Calculations on the strontium iridium silicide SrIrSi [P2₁3, cubic] with r²SCAN yield a mass per unit volume of 7.52 g/cm3, an E_compound − E_competing phases of 33 meV/atom, a cohesive energy per atom of 5.32 eV per atom and a density of states at the Fermi level of 0.70 per eV per atom.

Calculations on the vanadium rhenium oxide VReO₆ [P4mm, tetragonal] with r²SCAN yield a V/N of 14 Å3/atom.

With r²SCAN, of the electrons alone, at long wavelengths, we obtain for AcOBr [P4/nmm, tetragonal] a refractive index (RI) of 2.016 and a birefringence of 0.039.

Calculations on PdSeO₄ [C2/c, monoclinic] with r²SCAN+rVV10 yield a mass per unit volume of 4.90 g/cm3, an E_compound − E_competing phases of 97 meV/atom and a cohesive energy per atom of 3.67 eV per atom.

Calculations on NaAg(IO₃)₂ [P2₁/c, monoclinic] with r²SCAN yield a mass per unit volume of 5.27 g/cm3, an E_compound − E_competing phases of 11 meV/atom and a cohesive energy per atom of 2.98 eV per atom.

With anisotropic Eliashberg theory in PBEsol, we obtain for Ti₂AsSe [P6̄m2, hexagonal] a Tc (aniso. Eliashberg) of 0.1 K.

With HSE06, we obtain for the Na-Au-Bi compound Na₂AuBi [Cmcm, orthorhombic] a computed min. direct gap of 0.68 eV.

Calculations on the sodium cadmium oxide Na₄CdO₃ [Imm2, orthorhombic] with r²SCAN yield a mass per unit volume of 3.51 g/cm3 and a cohesive energy per atom of 3.09 eV per atom.

With optB86b-vdW, we obtain for Ti₃N₃ICl₂ [Pmmm, orthorhombic] a V/N of 18 Å3/atom.

Calculations on Zn₂(NH₂)Br₃ [Pc, monoclinic] with r²SCAN yield an electronic dielectric constant of 3.40.

Calculations on the lithium copper silicide Li₆CuSi₂ [P3m1, trigonal] with r²SCAN yield a mass per unit volume of 2.19 g/cm3, a cohesive energy per atom of 2.79 eV per atom and a density of states at the Fermi level of 0.151 per eV per atom.

With r²SCAN, we obtain for the Nb-Re-Co compound Nb₃ReCo₂ [Fmm2, orthorhombic] a V/N of 15 Å3/atom.

In experiments on Tl2O (R-3m), the volume is 22.51 Å³/atom (diffraction). With HSE06+D3, we obtain for the thallium oxide Tl₂O [R3̄m, rhombohedral] a V/N of 22 Å3/atom.

With HSE06, we obtain for the copper zinc zirconium telluride Cu₂ZnZrTe₄ [P4̄2m, tetragonal] a computed min. direct gap of 2.32 eV.

With r²SCAN+D4, we obtain for WO2Cl2 [Fmm2] a computed Kane energy EP of the lowest direct interband transition of 1.43 eV.

With HSE06, we obtain for SrCaIBr₃ [P2₁/c, monoclinic] a computed min. direct gap of 5.08 eV and a computed band gap with SOC of 4.88 eV.

With HSE06, we obtain for Si₃As₂PCl₃ [P31m, trigonal] a computed band gap of 2.9 eV.

With PBEsol, we obtain for LuFe2B6 [Immm] a direction-averaged CLTE (PBEsol, full QHA, T = 300 K) of 6.4 ppm/°C and a degree of compensation of positive thermal expansion by NTE modes at room temperature, calculated with PBEsol of 0.0 %.

With r²SCAN, we obtain for BiTaOF₆ [P2₁/m, monoclinic] a V/N of 14 Å3/atom.

Calculations on the lithium strontium silicide Li₅SrSi₂ [R3̄m, rhombohedral] with r²SCAN yield an E_form of -0.2 eV per atom.

With HSE06, we obtain for brucite Mg(OH)₂ [P3̄m1, trigonal] a computed band gap of 6.2 eV.

With PBE, we obtain for the Na-V-Pt compound Na₃VPt₄ [I4̄3m, cubic] a total magnetic moment per atom of 0.0 Bohr magnetons per atom.

Calculations on LiBa4Sb3O12 [Im-3m] with Boltzmann equation in r²SCAN yield an orientationally averaged κ_lat at room temperature from r2SCAN of 2.29 W/m-K.

Calculations on LaSbN₂ [C2/c, monoclinic] with r²SCAN+rVV10 with independent particles and HSE06's gap, where absorption reaches 1 per μm (remark: by direct transitions alone, 0.84 eV above the indirect gap) yield an absorption onset (α = 1 μm⁻¹) of 2.02 eV.

Calculations on the calcium tungsten oxide CaW₂O₆ [Pmn2₁, orthorhombic] with r²SCAN yield an intermediate principal plasma energy normalized to the largest of 0.98, a mean interband contribution to Im ε between 800 and 2500 nm of 0.9, a ⟨σ_abs⟩/V over the 700–1350 nm band for a small sphere in H₂O of 8.4 μm² per μm³ and a ⟨σ_abs⟩/V over the 400–700 nm band for a small sphere in H₂O of 47.2 μm² per μm³.

Calculations on Ga3Si2HSe3 [P-3m1] with r²SCAN+rVV10 yield a total magnetic moment per atom of 0.0 Bohr magnetons per atom.

Calculations on Cd₂ZnTeO₆ [R3, rhombohedral] with r²SCAN+rVV10 yield a V/N of 12 Å3/atom.

Calculations on the iron beryllium silicide Fe₂BeSi [I4/mmm, tetragonal] with r²SCAN yield a largest atom-resolved magnetic moment of 1.55 μB, a magnetization of 0.00 T, a Fermi-level spin polarization magnitude of 0.0 % and an energy of the lowest non-ferromagnetic order relative to the ferromagnetic state of -32.9 meV per magnetic atom.

As measured, Ta2C (P-3m1) has a density of 15.04 g/cm³ (X-ray). As measured, Ta2C (hexagonal) has a cohesive energy of 8.58 eV per atom (atomization energy from thermochemical data at 298 K). Calculations on anti-CdI2-type Ta₂C with r²SCAN+rVV10 yield a mass per unit volume of 15.09 g/cm3, an E_compound − E_competing phases of -124 meV/atom, a cohesive energy per atom of 8.84 eV per atom and a density of states at the Fermi level of 0.21 per eV per atom.

When FeSe2 (Pnnm) is measured, the band gap is 0.9 eV. Calculations on FeSe2 [Pa-3] with HSE06 yield a computed band gap of 1.6 eV.

Calculations on the niobium nickel boride NbNiB₂ [Pnma, orthorhombic] with PBEsol, Reuss's bound at 300 K yield a Reuss lower bound on the bulk modulus at room temperature from GGA-PBEsol of 278.6 GPa.

With r²SCAN, we obtain for the Ca-Bi compound Ca₂Bi [I4/mmm, tetragonal] a mass per unit volume of 4.84 g/cm3, an E_compound − E_competing phases of -6 meV/atom and a cohesive energy per atom of 3.08 eV per atom.